{"formula": "AgHg2AlSe4", "sg": "I-42m, #121", "xc": "DD-r2SCANH with spin-orbit coupling", "calculated band-gap energy [eV]": 0.97}
{"formula": "Ca3Ir4Ge4", "sg": "I-43m", "xc": "r²SCAN", "calculated band-gap energy [eV]": 0.00, "measured": "band gap 0 eV (a metal, no gap)"}
{"formula": "BaBe2Si2O7", "sg": "Pmn2_1, #31", "case": "start: r²SCAN", "xc": "GW (G₀W₀@r2SCAN)", "calculated band-gap energy [eV]": 9.10}
{"formula": "ThTa2O7", "sg": "C2/m, #12", "xc": "HSE", "calculated band-gap energy [eV]": 4.27}